First-principles data

Within DFT (PBE), Cs6Al4O9 in R-3m is found to have a volume of 19.9 Å³ per atom.
CaHPO4 in P-1, #2 was studied in DFT (r2SCAN), where its theoretical lowest direct bandgap equals 6.25 eV.
defect chalcopyrite ZnIn2Se4 was studied in DFT (r2SCAN), where its volume equals 27.5 Å³ per atom. As measured, it has a volume of 26.60 Å³/atom (diffraction).
TiMoN2 in P6_3/mmc, #194 was studied in DFT (r2SCAN), where its mass per unit volume equals 7.33 g cm⁻³, its E_hull (compound itself excluded from the hull) equals 202 meV per atom, its cohesion energy equals 6.01 eV per atom and its DOS at EF equals 0.69 per eV per atom.
RbNaPd4P4 in Pmc21 was studied in DFT (r2SCAN), where its net magnetic moment μ equals 0.00 μB per atom.
CuAlO2, doped with 10^20.6 cm⁻³ Mg, grown at 1070 °C with anion share 0.7 and copper share 1 and 10^0 bar of hydrogen, annealed at 600 °C was studied in HSE06 defect energies in mass-action equilibrium (remark: hydrogen from H2 or its compound with the anion, whichever gives it the lower chemical potential), where its log10 p (cm^-3) equals 18.17, its log₁₀ of the concentration of compensating charges in cm⁻³ equals 14.5 and its thermodynamic supersaturation equals 0.0843 eV.
Within DFT (r2SCAN), SmRu2 in Fd-3m, #227 is found to have a volume of 18.1 Å³ per atom. When it is measured, the volume is 18.03 Å³/atom (diffraction).
Within DFT (r2SCAN), Cs8Sb2O9 in C2/m is found to have a volume of 27.2 Å³ per atom.